{"formula": "ZnMg3O4", "sg": "Pmm2", "case": "(010) plane strained biaxially by +0.75%", "xc": "GGA-PBEsol", "volume per atom [Å3/atom]": 11.2}
{"formula": "TiGeO4", "sg": "P2_1/c", "case": "uniaxial strain ∥ [100]: -4.5%", "xc": "rev-vdW-DF2", "volume per atom [Å3/atom]": 10.0}
{"formula": "aluminum", "xc": "r²SCAN", "volume per atom [Å3/atom]": 15.9, "measured": "volume = 16.41 Å³/atom (diffraction)"}
{"formula": "VNiSi", "sg": "F-43m", "xc": "GGA-PBEsol", "volume per atom [Å3/atom]": 13.3}
{"formula": "AlCu", "sg": "P-1", "xc": "EAM (force field)", "volume per atom [Å3/atom]": 13.4, "measured": "AlCu (C2/m): volume = 14.03 Å³/atom (diffraction)"}
{"formula": "NbLi6AsO8", "sg": "P2", "xc": "GGA-PBEsol", "volume per atom [Å3/atom]": 8.9}
{"formula": "Ge3Si3N8", "sg": "R3", "xc": "GGA-PBEsol", "volume per atom [Å3/atom]": 10.4}
{"formula": "In3La", "sg": "Pm-3m", "xc": "GGA-PBEsol", "volume per atom [Å3/atom]": 26.0}
{"formula": "NdNaS2", "sg": "R-3m", "case": "(0001) plane strained biaxially by +1%", "xc": "r2SCAN+D3(BJ)-ATM", "volume per atom [Å3/atom]": 24.1}
{"formula": "TaNb4N5", "sg": "R-3m", "case": "at 8 GPa", "xc": "PET-OMat-S (machine-learned potential)", "volume per atom [Å3/atom]": 10.7}
{"formula": "NiCo3GeSi3", "sg": "R3", "xc": "GFN1-xTB (tight binding)", "volume per atom [Å3/atom]": 11.7}
{"formula": "CdZn3S2Se2", "sg": "Cmm2", "case": "+1.6% biaxial strain in the (100) plane", "xc": "Stillinger-Weber (force field)", "volume per atom [Å3/atom]": 23.0}
{"formula": "WZrGe2", "sg": "P-6m2", "xc": "r²SCAN", "volume per atom [Å3/atom]": 18.5}
{"formula": "C40 vanadium disilicide", "case": "(10-10) plane strained biaxially by -3%", "xc": "LDA", "volume per atom [Å3/atom]": 11.6, "measured": "unstrained VSi2 (P6422): volume = 12.82 Å³/atom (diffraction)"}
{"formula": "C54 titanium digermanide", "sg": "Fddd", "xc": "PET-OMAD-S (machine-learned potential)", "volume per atom [Å3/atom]": 15.5, "measured": "volume = 15.97 Å³/atom (diffraction)"}
{"formula": "germanium(IV) nitride", "sg": "I-43d", "xc": "r²SCAN", "volume per atom [Å3/atom]": 11.3}
{"formula": "D03-ordered triiron aluminide", "xc": "GGA-PBE", "volume per atom [Å3/atom]": 11.8}
{"formula": "MnMgSSe", "sg": "Pmm2", "xc": "PW91+U", "remark": "not the ground state", "volume per atom [Å3/atom]": 25.1}
{"formula": "PbSi5N8", "sg": "I-4", "xc": "GFN1-xTB (tight binding)", "volume per atom [Å3/atom]": 11.3}
{"formula": "Y2Sc3N5", "sg": "Immm", "xc": "r²SCAN", "volume per atom [Å3/atom]": 12.8}
{"formula": "Ti2CO2", "sg": "I-4m2", "xc": "LDA+U", "volume per atom [Å3/atom]": 12.0}
{"formula": "Ti3Ba4O10", "sg": "Cmce", "case": "uniaxial strain ∥ [010]: -0.75%", "xc": "rigid-ion Morse (force field)", "remark": "doubtful", "volume per atom [Å3/atom]": 13.8}
{"formula": "MgZn2O3", "sg": "Cmc21", "xc": "GGA-PBEsol", "volume per atom [Å3/atom]": 11.9}
{"formula": "BiCuS2", "sg": "Pnma", "xc": "MACE-MPA-0 (machine-learned potential)", "volume per atom [Å3/atom]": 22.6, "measured": "volume = 21.85 Å³/atom (diffraction)"}